DFT results

SevenNet-l3i5 (machine-learned potential) run on cubic F2Sr, Na incorporated on the Sr sublattice (Na_Sr), 1 in every 8 substituted finished: substitution energy = 6.80 eV
SevenNet-0 (machine-learned potential) run on BaZrO3 (barium zirconium oxide) in P4/mmm, neutral vacancy on the O sublattice (V_O) (site 2 of 2), biaxially strained by +1.5% in the (001) plane, supercell of 30 atoms, pure-element chemical potentials finished: formation energy = 6.28 eV
DFT-PBEsol run on anatase (O2Ti), (110) slab, slab thickness = 8.0 Å finished: surface energy = 1.16 J/m2 [expt.: O2Ti (anatase, I41/amd): mean surface energy = 0.74 J/m² (anhydrous surface)]
LAK run on WSnSe4 (tungsten tin selenide) in Imma finished: density of states within about 0.4 eV of the Fermi level = 0.409 states/eV per atom
DFT (LDA) run on FeNiS4 (iron nickel sulfide) in P2/m, (110) slab, slab thickness = 10.8 Å (remark: doubtful) finished: mean distance to the nearest neighbour = 2.156 Å, distance between the film's outermost nuclei = 9.156 Å, shortest distance between two atoms = 2.078 Å
DFT-PBEsol run on Zr4CrN5 (zirconium chromium nitride) in Immm, neutral vacancy on the Zr sublattice (V_Zr) (site 2 of 2), 30-atom supercell finished: density of states within about 0.4 eV of the Fermi level = 0.317 states/eV per atom, spin polarisation near the Fermi level = 6.90 %, net spin moment of the cell = 7.503 μB, largest spin moment on one atom = 2.161 μB
DFT-PBEsol run on Co2B (cobalt boride) in I4/mcm finished: computed band gap = 0.00 eV [expt.: band gap = 0 eV (a metal, no gap)]
r2SCAN+rVV10 run on Li in Fm-3m finished: density of states within about 0.4 eV of the Fermi level = 0.476 states/eV per atom, Drude plasma energy (mean over directions) = 6.901 eV, resistivity times mean free path, ρλ (mean over directions) = 9.579 10⁻¹⁶ Ω m² [expt.: Li (Im-3m): plasma energy = 6.4 eV (Drude fit to optical data)]
DFT-PBEsol run on BiBrO4Sc2, (101)-oriented film, ca. 7 Å thick, in the ordered crystal's own setting, outermost O sites occupied by S finished: electron affinity = 3.62 eV
MACE-MPA-0 (machine-learned potential) run on Hf2Pd intermetallic in I4/mmm, (110) slab, slab thickness = 9.2 Å finished: surface energy = 1.64 J/m2
DFT (LDA) run on Cd2GeHfO6 in R3 finished: computed band gap = 1.84 eV
r2SCAN+SOC run on Ge2Si2TaW, (100)-oriented film, thickness ≈ 8 Å, indices referred to the ordered cell finished: work function = 4.43 eV
DFT-r2SCAN run on In2AlAs2Sb in Imm2, Te substituting for As (next to 2 Al and 2 In), 10% Te finished: lattice constant a = 4.353 Å, lattice constant b = 4.381 Å, lattice constant c = 18.52 Å, mean distance from the doped site to its 4 nearest neighbours = 2.857 Å, change in volume per atom = 2.655 %
DFT-PBE run on spinel MgGa2O4 in Fd-3m finished: lattice constant a = 8.457 Å, density = 5.002 g/cm³, mean distance to the nearest neighbour = 2.001 Å, mean distance from Ga to its 6 nearest neighbours = 2.026 Å [expt.: a = 8.282 Å (spinel), density = 5.298 g/cm³ (spinel, X-ray density)]
DFT-PBE run on HfZrMo2C4 in C2/m, (010) surface, 6.3 Å film finished: density of states within about 0.2 eV of the Fermi level = 0.524 states/eV per atom
DFT-r2SCAN run on D022 Al3Zr finished: density of states within about 0.4 eV of the Fermi level = 0.330 states/eV per atom
DFT-PBE run on paraelectric LiO3Ta (remark: doubtful) finished: electron effective mass = 0.64 m_e
DFT-HSE06 run on ordered In0.5Ga0.5As in P3m1, neutral As self-interstitial (As_i), 36-atom supercell (remark: doubtful) finished: net spin moment of the cell = 1 μB
DFT-PBE run on MnFe2 intermetallic in Fmmm, (001) slab, slab thickness = 6.0 Å finished: surface energy = 2.55 J/m2
DFT-r2SCAN run on Hg2ZnTe3 (mercury zinc telluride) in Imm2 finished: volume = 33.0 Å³/atom
DFT-PBE run on ordered Hf0.5Zr0.5O2 in P-4m2, neutral vacancy on the Zr sublattice (V_Zr), 24-atom supercell finished: net spin moment of the cell = 4 μB, largest spin moment on one atom = 0.622 μB
optB88-vdW run on ordered Mg0.25Cd0.5Zn0.25S in P3m1, Cu incorporated on the Zn sublattice (Cu_Zn), 1 in every 4 substituted (remark: doubtful: the moment doesn't fit the electron count, so bands are partly filled on this k-mesh) finished: net spin moment of the cell = 0.556 μB, largest spin moment on one atom = 0.187 μB
MACE-MPA-0 (machine-learned potential) run on YHfFe4 in F-43m, neutral Y vacancy, 24-atom cell, from the pure elements finished: formation energy = 1.89 eV
HSE06@PBE run on CsBaI3 in Pnma finished: computed band gap = 4.71 eV
PET-OMat-S (machine-learned potential) run on (110) ordered RuGe0.5Si0.5 surface in P4/mmm, slab thickness = 4.2 Å finished: surface energy = 1.53 J/m2
DFT-r2SCAN run on Ge6SiC in P3m1, (11-20) surface, 9.6 Å film finished: electron affinity = 4.52 eV
DFT-PBEsol run on BaIrAgIn2 intermetallic in I4mm, Zn incorporated on the Ag sublattice (Zn_Ag), 1 in every 5 substituted finished: lattice constant a = 4.542 Å, lattice constant c = 11.77 Å, mean distance from the doped site to its 5 nearest neighbours = 2.834 Å, change in volume per atom = -0.403 %
DFT-PBE run on TiWN in P3m1, Mo substituting for W, 1 in 9 finished: density of states within about 0.4 eV of the Fermi level = 0.433 states/eV per atom
PBE+D3(BJ) run on In4GaP2Sb3 in Cm, neutral H interstitial, 30-atom cell, from the pure elements (remark: doubtful: it includes the strain energy of another functional's geometry) finished: formation energy = 0.94 eV
DFT-PBEsol run on ordered LiTa0.5Nb0.5O3 in R3 finished: energy of mixing from LiTaO3 and LiNbO3 in the R3c structure = 2.601 meV/atom
DFT-PBE run on Y3Ag3Pb2Si (yttrium silver lead silicide) in P-62m finished: density = 8.129 g/cm³, mean distance to the nearest neighbour = 2.880 Å, lattice constant a = 7.451 Å, lattice constant c = 4.388 Å, mean distance from Pb to its 9 nearest neighbours = 3.092 Å, mean distance from Si to its 9 nearest neighbours = 2.845 Å
SevenNet-0 (machine-learned potential) run on InAlO3 (indium aluminum oxide) in R3c, (11-20) slab, slab thickness = 10.3 Å finished: surface energy = 1.06 J/m2